Simulation summary

Formula & Space group & expt. & Functional & Remark & Bulk modulus B [GPa] \\
\hline
Ba3RaF8 & Pm-3m, #221 & - & PBEsol & - & 60 \\
Zn6TeS5 & P31m, #157 & - & PET-OMAD-S (machine-learned potential) & - & 70 \\
FeNbGe2 & P4/nmm, #129 & - & PET-OMat-S (machine-learned potential) & - & 131 \\
VRh3Ga2 & P4/mmm & - & SevenNet-l3i5 (machine-learned potential) & - & 198 \\
3C-germanium carbide & - & - & GFN1-xTB (tight binding) & - & 159 \\
GeSeTe & P21/m & - & rVV10 & - & 27 \\
Zn2Si2P3Sb & C2, #5 & - & PET-OMat-S (machine-learned potential) & - & 72 \\
half-Heusler TiPtGe & F-43m & - & HISS & - & 184 \\
CaMn2Bi2 & P2_1/m, #11 & CaMn2Bi2 (trigonal La2O3-type, P-3m1): bulk modulus 38.6 GPa (single crystal, 296 K, single-crystal XRD compression curve) & PBEsol & not the ground state & 44 \\
FePd2Au & P4/mmm, #123 & - & PBEsol & - & 188 \\
ordered Al0.6Ga0.4P & Imm2, #44 & - & r2SCAN & - & 90 \\
Nb2Sn3 & Cmce, #64 & - & PET-OMat-S (machine-learned potential) & - & 106 \\